Computed values

## ordered GeS0.5Te0.5 [#6], +0.8% biaxial strain in the (001) plane
DFT-LDA results
E_strain: 1.033 meV atom⁻¹
avg. in-plane stress (+ = tension): 0.899 GPa

## CNbSiV [#160]
vdW-DF2 results
electronic density of states near the Fermi level (within about 0.2 eV): 0.908 states/eV per atom
average band velocity magnitude at E_F: 3.445 10⁵ m/s

## GeO6SnZn2 [#146], +0.75% biaxial strain in the (0001) plane
HSE06@PBE results
remark: doubtful: the step to a band edge, which was taken from another method's bands, may not hold here
computed E_gap: 2.81 eV

## CoCu [P-6m2]
WC results
electronic density of states near the Fermi level (within about 0.2 eV): 1.024 states/eV per atom
average band velocity magnitude at E_F: 3.096 10⁵ m/s
electron spin polarization in an energy window around E_F: -65.26 %
maximum local spin moment: 1.573 μB

## ScGaO3 (scandium gallium oxide) [#8]
DFT (PBE) results
computed E_gap: 2.69 eV

## ThCr2Si2-type As2BaCo2
AM05 results
total magnetic moment per atom: 0.21 μB/atom

## InWO3 (indium tungsten oxide) [#221], -0.75% uniaxial strain along [001]
LAK results
remark: doubtful
electronic density of states near the Fermi level (within about 0.2 eV): 0.236 states/eV per atom

## BiLiSeTe [#31], +1% uniaxial strain along [001]
GLLB-SC results
directional harmonic mean hole mass ⟨1/m_h*⟩⁻¹: 0.667 m_0

## Mo3S7TeW [#156]
r2SCAN meta-GGA results
computed E_gap: 0.45 eV

## Ge2HfO8Si [#47], +1.5% uniaxial strain along [001], other dimensions held
DFT-LDA results
conduction-band effective mass: 0.33 m_0

## t-O2Zr, +3% uniaxial strain along [001]
DFT (PBEsol) results
V/N: 11.4 Å^3/atom
experimental value: unstrained O2Zr (P42/nmc): volume 11.13 Å³/atom (diffraction)

## Bi2Te3, sheet
r2SCAN meta-GGA results
IP: 5.64 eV

## Ba2AlTaSe6 (barium aluminum tantalum selenide) [#123], at 1 GPa
DFT (PBE) results
electronic density of states near the Fermi level (within about 0.2 eV): 0.217 states/eV per atom

## intermetallic TiAl [#187], -0.8% biaxial strain in the (11-20) plane
DFT (PBE) results
electronic density of states near the Fermi level (within about 0.2 eV): 1.288 states/eV per atom
average band velocity magnitude at E_F: 2.898 10⁵ m/s
E_strain: 0.725 meV atom⁻¹
avg. in-plane stress (+ = tension): -0.759 GPa

## matlockite-type ClFSr, +1.5% uniaxial strain along [100]
DFT (PBEsol) results
remark: without LO-TO splitting
maximum zone-center phonon frequency (no LO-TO splitting): 308 cm^-1

## Pb2ZrTiO6 (lead zirconium titanium oxide) [#25], +0.5% biaxial strain in the (001) plane
MACE-MPA-0 (machine-learned potential) results
E_strain: 0.156 meV atom⁻¹
avg. in-plane stress (+ = tension): 0.329 GPa

## BInSb2 [#160]
DFT (PBEsol) results
electronic density of states near the Fermi level (within about 0.2 eV): 0.223 states/eV per atom
average band velocity magnitude at E_F: 4.509 10⁵ m/s

## In4As3P [P-43m], +2.4% biaxial strain in the (001) plane
DFT (PBE) results
V/N: 29.4 Å^3/atom

## WZ InP, +1.6% uniaxial strain along [1-100]
GW (G0W0@PBEsol) results
computed minimum vertical band gap: 1.119 eV
experimental value: InP (P63mc): band gap 1.42 eV (nanostructure, 300 K, photoluminescence)

## MgCu3O4 (magnesium copper oxide) [#156]
DFT (PBEsol) results
D(E_F): 0.958 states/eV per atom

## LaYO3 [P3m1], +1.5% uniaxial strain along [0001]
HSE06 hybrid DFT results
computed E_gap: 5.57 eV

## VSnTe4 (vanadium tin telluride) [#156], spins ferromagnetic
LDA (VWN) results
computed E_gap: 0.00 eV

## CoZn3Cr8O16 (cobalt zinc chromium oxide) [#21]
PBE+U results
maximum local spin moment: 2.940 μB

## orthorhombic Cu2GeSe3 [#44]
DFT (PBEsol) results
electronic density of states near the Fermi level (within about 0.4 eV): 0.191 states/eV per atom
relative energy E_rel (reference: Cc ordering): -1.394 meV atom⁻¹